Crystal	Symmetry	Case	measured	Theory	Remark	Result
Ti₄Cr	I4/m	-	-	r2SCAN+rVV10	-	volume 15.8 Å³ per atom
La₂Al₃Sn	Pmm2	-	-	PBEsol	-	heat of formation -0.55 eV/atom
Mg₂ZnCd₃S₂Se₄	P1	-	-	PBEsol	-	conduction-band effective mass 0.14 m0
ordered Sc₀.₇₅Al₀.₂₅N	I4/mmm	(001) in-plane biaxial strain of -1%	-	vdW-DF-cx	-	volume 10.5 Å³ per atom
RhClIBr	C2	-	-	HSE06+D3	-	volume 28.1 Å³ per atom
2H-YCuO2	P63/mmc	-	-	HSE06+BSE	-	lowest direct exciton binding energy 0.842 eV; real part of the complex refractive index at 589 nm with excitonic effects 2.415
BSi₂P	I-42d	-	-	v2-sregTM	-	computed band-gap energy 0.42 eV
CdO	R3m	-	CdO (rocksalt, Fm-3m): highest zone-centre phonon = 262 cm⁻¹ (infrared measurements)	PET-OMAD-S (machine-learned potential)	without LO-TO splitting	highest phonon wavenumber at q = 0 (without LO–TO splitting) 446 cm⁻¹
Co2RhAl	P4/mmm	-	-	r2SCAN-L	-	volume 12.4 Å³ per atom
KCrO₂	Cmcm	-	-	r2SCAN	-	computed band-gap energy 2.76 eV
InGa2Al2P3Sb2	Cm	-	-	MACE-MPA-0 (machine-learned potential)	-	volume 24.8 Å³ per atom
CaSnAs₂	I-42d	-	-	DSH	-	computed band-gap energy 1.55 eV
Mg₃Pb₄S₇	R-3m	under uniaxial strain of +0.75% in the [0001] direction	-	PBEsol	without LO-TO splitting	highest phonon wavenumber at q = 0 (without LO–TO splitting) 324 cm⁻¹
Sr₂AuAl	R3m	-	-	PBEsol	-	heat of formation -0.46 eV/atom
Cu₂VTeS₃	Cm	(001) in-plane biaxial strain of +1.5%, no out-of-plane cell relaxation	-	mBEEF	-	DOS within ~0.2 eV of E_F 0.556 states/eV per atom
In₃P₂As	P-3m1	under uniaxial strain of -1% in the [0001] direction	-	r2SCAN+D3(BJ)	-	DOS within ~0.2 eV of E_F 0.449 states/eV per atom
CdSiPBi	I212121	-1.2% uniaxial strain along [010]	-	AM05	-	ΔE vs. the undeformed cell 0.585 meV atom⁻¹; σ_uniaxial (tensile > 0) -0.568 GPa
Hf2CB	I41/amd	-	-	SevenNet-l3i5 (machine-learned potential)	-	heat of formation -0.74 eV/atom
Ti₂N	R-3m	-	Ti2N (P42/mnm): formation enthalpy = -397.4 kJ/mol (handbook value quoted as experimental)	HSE06	-	heat of formation -1.33 eV/atom
Zn₆InSn	P-6m2	-	-	optB88-vdW	doubtful	DOS within ~0.2 eV of E_F 0.333 states/eV per atom
Ba₃SiSe₃SO	Cm	-	-	PBEsol	-	total (electronic + ionic) dielectric constant 13.2
Zr2WSi6	C222	on the lattice of Ta2WSi6	-	PBEsol	-	DOS within ~0.2 eV of E_F 0.226 states/eV per atom
Ba₂IrCu	Amm2	-	-	PBEsol	-	heat of formation -0.05 eV/atom
AuSn	Fddd	-	AuSn (B8_1, P63/mmc): band gap = 0 eV (a metal, no gap)	HSE06	-	computed band-gap energy 0.00 eV
KNaCd₂BiAs	Imm2	-	-	r2SCAN	-	highest Gamma-point phonon wavenumber of the calculated cell 170.3 cm⁻¹; energy relative to the composition-weighted average of KNaCd₂Bi₂ and KNaCd₂As₂ in their P4mm forms 15.23 meV atom⁻¹
TaMo₇	Im-3m	-	-	MACE-MPA-0 (machine-learned potential)	-	softest optical mode frequency at q = 0 (negative if unstable) 145.8 cm⁻¹
ordered Cd₀.₇₅Zn₀.₂₅O	P-43m	-	-	PBEsol	-	a 4.920 Å; mass density 6.506 g cm⁻³; nearest-neighbor distance averaged over all atoms 2.055 Å; avg. distance from Cd to its 4 NNs 2.187 Å
Ti₄AgZn	P4/mmm	-	-	LDA	-	volume 15.6 Å³ per atom
PtNO₂F₆	Cmmm	P = 3 GPa	-	rVV10	-	DOS within ~0.2 eV of E_F 0.638 states/eV per atom; spin polarization near E_F -73.06 %; maximum spin magnetic moment on a single atom 0.397 μ_B
SrSc₂O₄	C2/m	-	-	optB88-vdW	-	computed direct band gap 3.650 eV
AgMnO₂	C2/m	-	-	r2SCAN	not the ground state	volume 12.5 Å³ per atom
Mg₂AlNbO₆	R3	-	-	LDA	-	computed band-gap energy 3.65 eV